Computed values

β-KBiS2; DFT (PBEsol); volume: 26.6 Å3/atom [experiment: volume = 27.18 Å³/atom (293 K, diffraction)]
hexagonal Ta2N (space group No. 162); DFT (PBE); volume: 13.5 Å3/atom
2H-SnS2 (space group No. 164); PET-OMAD-S+D3(BJ) (machine-learned potential); volume: 21.0 Å3/atom
FeNiB (space group Fmmm); DFT (PBEsol); volume: 8.6 Å3/atom
InMnPCl (space group No. 160); rev-vdW-DF2; volume: 20.0 Å3/atom
Co4HfZrSi4 (space group Cmmm); WC; volume: 13.2 Å3/atom
YTaO4 (space group No. 119); revPBE; volume: 15.2 Å3/atom [experiment: YTaO4 (P2/c): volume = 12.21 Å³/atom (diffraction)]
TiSnS4 (space group Imma); DFT (PBE); volume: 22.4 Å3/atom
Al6AsP5 (space group No. 8); PET-OMat-S (machine-learned potential); volume: 21.3 Å3/atom
L10 FePd; CHGNet 0.3.0 (machine-learned potential) (remark: doubtful: it relaxed to a cell whose proportions differ from the given one's by over 8%); volume: 13.9 Å3/atom
Hf3ZrN4 (space group No. 12); DFT (PBEsol); volume: 11.5 Å3/atom
Sc6Al3InN10 (space group Amm2); DFT (r2SCAN); volume: 10.8 Å3/atom
Co4CuAg3 (space group No. 187); PET-OMat-S (machine-learned potential); volume: 13.8 Å3/atom
Sc3In2Ga3BAl3N12 (space group No. 143); DFT (r2SCAN); volume: 11.9 Å3/atom
GeSb2Se4 (space group No. 166); DFT (PBE); volume: 24.9 Å3/atom
VCoCu (space group No. 44); DFT (PBEsol); volume: 11.2 Å3/atom
Pb2ZrTiO6 (space group P4mm); DFT (r2SCAN); volume: 13.7 Å3/atom
HfS2 (space group C2/m); PBE+D3(BJ); volume: 21.6 Å3/atom
rutile-type IrO2; DFT (PBEsol); volume: 10.6 Å3/atom [experiment: volume = 10.68 Å³/atom (diffraction)]
SnSiO4 (space group No. 65); DFT (PBEsol); volume: 10.0 Å3/atom
CoNiGeSi (space group Pmn21); PET-OMat-S (machine-learned potential); volume: 12.7 Å3/atom
NiAg3In8 (space group No. 89); DFT (r2SCAN); volume: 21.4 Å3/atom
YAlF6 (space group No. 123); DFT (PBE); volume: 16.6 Å3/atom
Hg3Mg3SeS5 (space group No. 157); MACE-MPA-0 (machine-learned potential); volume: 25.8 Å3/atom
Sr (space group No. 225); MACE-MPA-0 (machine-learned potential); volume: 54.8 Å3/atom [experiment: volume = 56.32 Å³/atom (diffraction)]
IrPtGeSi (space group Pmn21); DFT (PBEsol); volume: 15.1 Å3/atom
TaZrN (space group P31m); MACE-MPA-0 (machine-learned potential); volume: 14.7 Å3/atom
Ca4SiGe7 (space group No. 160); PET-OMat-S (machine-learned potential); volume: 24.3 Å3/atom
PbSnSe2Te (space group No. 160); rVV10; volume: 30.3 Å3/atom
half-Heusler YPtBi; DFT (PBE); volume: 25.5 Å3/atom
orthorhombic PtSi (space group No. 62); PET-OMAD-S (machine-learned potential); volume: 14.9 Å3/atom [experiment: volume = 14.79 Å³/atom (diffraction)]
Sr2ScVO6 (space group No. 87); CHGNet 0.3.0 (machine-learned potential); volume: 12.6 Å3/atom